DFT results

With HSE06@PBE, we obtain for CSi2N4 (space group P21/m) a calculated smallest direct gap of 3.952 eV.

Calculations on Al4Hf3C6 (space group R-3m) (-1.5% biaxial strain in the (0001) plane) with DFT (PBEsol) yield a volume of 11.5 Å³/atom.

With DFT (r2SCAN), we obtain for HoPtSb (space group F-43m) a formation energy of -1.25 eV/atom.

With DFT (r2SCAN), we obtain for K2TeOF4 (space group Cmcm) (at 1.5 GPa) a lattice constant a of 6.174 Å, a lattice constant b of 12.99 Å, a lattice constant c of 6.550 Å, a density of 3.764 g/cm³, a mean distance to the nearest neighbour of 2.158 Å and a shortest distance from Te to its first shell of neighbours of 1.792 Å. As measured, K2TeOF4 (Cmcm) has a = 6.3, b = 13.989, c = 6.517 Å (diffraction, on the paper's own axes).

With DFT (PBEsol), we obtain for AgNi2Co2 (space group R-3m, No. 166) a density of 9.662 g/cm³, a mean distance to the nearest neighbour of 2.441 Å, a lattice constant a of 2.555 Å, a lattice constant c of 31.29 Å and a mean distance from the Ag site to its 12 nearest neighbours of 2.648 Å.

Calculations on CoFeMn2V2Ti2 (space group P4mm, No. 99) with SevenNet-0 (machine-learned potential) (remark: without LO-TO splitting) yield a highest zone-center phonon of 325 cm-1.

Calculations on Zr6CoAl2 (space group P-62m) (+1.5% uniaxial strain along [11-20]) with DFT (PBEsol) yield a volume of 19.6 Å³/atom.

With PET-OMAD-S (machine-learned potential), we obtain for Ag11CuSn4 (space group Fmm2) (+3% biaxial strain in the (010) plane) an energy relative to the unstrained cell of 11.29 meV/atom and a mean in-plane stress, positive in tension of 3.329 GPa.

Calculations on Hg2CdMg2Te5 (space group I-4m2, No. 119) (+3% biaxial strain in the (110) plane, other dimensions held) with DFT-LDA yield a hole mass (harmonic mean over directions) of 0.104 m_e, an energy relative to the unstrained cell of 15.44 meV/atom and a mean in-plane stress, positive in tension of 2.378 GPa.

With PBE+D3(BJ), we obtain for MoSSe (space group P-6m2, No. 187) (+3% biaxial strain in the (0001) plane) an energy relative to the unstrained cell of 23.93 meV/atom and a mean in-plane stress, positive in tension of 6.766 GPa.

With DFT (PBE), we obtain for Si2CGe (space group Pmm2, No. 25) a calculated band gap of 0.00 eV.

With hybrid DFT (HSE06), we obtain for AlInN2 (space group Cm) (+1.5% biaxial strain in the (001) plane) a calculated band gap of 2.31 eV. Measurements on Al0.5In0.5N (alloy, wurtzite, P63mc) find an optical gap of 2.56 eV (film, sputtered on sapphire, degenerate n-type 10^20-10^21 cm-3, Burstein-Moss shifted).

Calculations on Al3Cu2 (space group P-3m1, No. 164) (-1.6% biaxial strain in the (0001) plane) with PET-OMat-S (machine-learned potential) yield a lowest optical phonon at the zone centre (negative if imaginary) of 133.7 cm⁻¹.

With DFT-LDA, we obtain for Sb2Se2Te (space group R-3m, No. 166) (-1% biaxial strain in the (0001) plane) (remark: without LO-TO splitting) a highest zone-center phonon of 195 cm-1.

Calculations on VRbBr3 (space group P6_3/mmc, No. 194) with DFT (PBE) yield a volume of 32.3 Å³/atom. As measured, it has a volume of 29.85 Å³/atom (diffraction).

Calculations on AlTaO4 (space group C2/m) (+4.5% shear strain between [010] and [001]) with DFT (PBE) yield a mean distance to the nearest neighbour of 1.884 Å, a shortest distance from Al to its first shell of neighbours of 1.842 Å and a longest distance from Al to its first shell of neighbours of 2.006 Å.

With DFT (r2SCAN), we obtain for 6H-SiC (started as P63mc) (remark: doubtful: it includes the strain energy of another functional's geometry) a formation energy of -0.36 eV/atom. As measured, SiC (P63mc) has a formation enthalpy of -65.2 kJ/mol (6H, 298 K).

With DFT (PBE), we obtain for Co22MgC6 (space group Fm-3m, No. 225) a calculated gap between filled and empty bands at the mesh's k-points, which can be wider than the band gap (0 if under 0.1 eV) of 0.00 eV.

With DFT-LDA, we obtain for an atomically thin sheet of GaSbSTe2 a lowest optical phonon at the zone centre (negative if imaginary) of -36.02 cm⁻¹.

Calculations on Ni10ZrBa (space group P6/mmm, No. 191) (+2% biaxial strain in the (0001) plane) with AM05 yield a density of states within about 0.4 eV of the Fermi level of 1.252 states/eV per atom, a spin polarisation near the Fermi level of -34.51 % and a largest spin moment on one atom of 0.387 μB.

With DFT (r2SCAN), we obtain for Mn2P (space group P-62m) (spins ferromagnetic) a spin polarisation near the Fermi level of -75.58 % and a largest spin moment on one atom of 3.076 μB. Experiment gives Mn2P (hexagonal, P-62m) an ordered moment of 1.68 μB (for Mn, 4.2 K, Mn II site).

With PET-OMat-S (machine-learned potential), we obtain for Cu2NiNb (space group F-43m, No. 216) a volume of 13.2 Å³/atom.

With DFT (PBE), we obtain for AlCo2Ti (space group P4/mmm, No. 123) (-1.6% uniaxial strain along [001]) a density of states within about 0.2 eV of the Fermi level of 0.645 states/eV per atom and a mean Fermi velocity of 3.032 10⁵ m/s.

Calculations on Al2CoIr (space group Fm-3m, No. 225) (-1% uniaxial strain along [111]) with DFT-LDA yield a calculated band gap of 0.00 eV.

Calculations on Co3Ti3SiGe2 (space group P-62m, No. 189) with DFT (PBEsol) yield a magnetic moment of 0.00 μB/atom.

Calculations on Nb2TaHfC4 (space group Cmmm, No. 65) (at 1.5 GPa) with DFT (r2SCAN) yield a lattice constant a of 6.372 Å, a lattice constant b of 9.015 Å, a lattice constant c of 3.182 Å, a density of 10.78 g/cm³, a mean distance to the nearest neighbour of 2.239 Å and a shortest distance from Nb to its first shell of neighbours of 2.252 Å.

Calculations on NbFePb2O6 (space group Fm-3m, No. 225) (at 5 GPa) with PET-OMat-S (machine-learned potential) yield a volume of 12.4 Å³/atom.

With DFT (PBEsol), we obtain for SiC3 (space group P-4m2) a volume of 8.0 Å³/atom.

With DFT-LDA, we obtain for spinel Al2CdO4 (space group Fd-3m, No. 227) an electron effective mass of 0.31 m_e.

With DFT (PBEsol), we obtain for SnGeSi2O8 (space group C2, No. 5) (+3.6% biaxial strain in the (001) plane, other dimensions held) a hole mass (harmonic mean over directions) of 3.572 m_e, an energy relative to the unstrained cell of 3.081 meV/atom and a mean in-plane stress, positive in tension of 1.212 GPa.

With PBE+U, we obtain for GdRuGa3 (space group Pm-3m) a magnetic moment of 0.47 μB/atom.

Calculations on an atomically thin sheet of TiSSe with DFT (PBEsol) yield a work function of 5.52 eV.